Calculated properties

Task: estimate the evGW0 from r2SCAN result for Ba3In2O6 in I4/mmm.
Answer: lowest direct quasiparticle bandgap at the evGW₀ level 3.31 eV

Q: What does evGW0 from r2SCAN give for Li2MgCdP2 in P-4m2?
A: The lowest direct quasiparticle bandgap at the evGW₀ level is 2.63 eV.

Q: What does evGW0 from r2SCAN give for tetragonal HgMgSi2P4 in I-4?
A: The lowest direct quasiparticle bandgap at the evGW₀ level is 2.40 eV.

Q: What does evGW0 from r2SCAN give for orthorhombic Sc3O4Br in Cmcm?
A: The lowest direct quasiparticle bandgap at the evGW₀ level is 7.29 eV.

When GaN (P63mc) is measured, the band gap is 3.4 eV (wurtzite, optical).
Q: What does evGW0 from r2SCAN give for GaN?
A: The lowest direct quasiparticle bandgap at the evGW₀ level is 3.69 eV.

Task: estimate the evGW0 from r2SCAN result for monoclinic Ag2SiS3 in P2_1/c.
Answer: lowest direct quasiparticle bandgap at the evGW₀ level 3.04 eV

Q: What does evGW0 from r2SCAN give for orthorhombic AlBiS3 in Ama2?
A: The lowest direct quasiparticle bandgap at the evGW₀ level is 3.45 eV.

Q: What does evGW0 from r2SCAN give for orthorhombic PbK2O3 in Cmc2_1?
A: The lowest direct quasiparticle bandgap at the evGW₀ level is 3.83 eV.

Q: What does evGW0 from r2SCAN give for tetragonal In2Ba4Te2Se5 in P4/mbm?
A: The lowest direct quasiparticle bandgap at the evGW₀ level is 3.33 eV.

Task: estimate the evGW0 from r2SCAN result for orthorhombic SnBa3O4 in Pmn2_1.
Answer: lowest direct quasiparticle bandgap at the evGW₀ level 4.36 eV

Task: estimate the evGW0 from r2SCAN result for MgHg2Se3 in Imm2.
Answer: lowest direct quasiparticle bandgap at the evGW₀ level 1.16 eV

Experiment gives BP (F-43m) a smallest direct gap of 4.25 eV (film, photo- and electroreflectance).
Q: What does evGW0 from r2SCAN give for zinc-blende BP?
A: The lowest direct quasiparticle bandgap at the evGW₀ level is 4.62 eV.

Q: What does evGW0 from r2SCAN give for half-Heusler MgLiAs?
A: The lowest direct quasiparticle bandgap at the evGW₀ level is 3.16 eV.

Q: What does evGW0 from r2SCAN give for orthorhombic In2SrTe2Se2 in Cccm?
A: The lowest direct quasiparticle bandgap at the evGW₀ level is 3.05 eV.

Task: estimate the evGW0 from r2SCAN result for BeGeP2 in I-42d.
Answer: lowest direct quasiparticle bandgap at the evGW₀ level 2.17 eV

Task: estimate the evGW0 from r2SCAN result for orthorhombic SnSr2Se4 in Ama2.
Answer: lowest direct quasiparticle bandgap at the evGW₀ level 3.56 eV

In the lab, SnZnO3 (R3c) shows a band gap of 3.4 eV.
Q: What does evGW0 from r2SCAN give for LiNbO3-type SnZnO3?
A: The lowest direct quasiparticle bandgap at the evGW₀ level is 3.84 eV.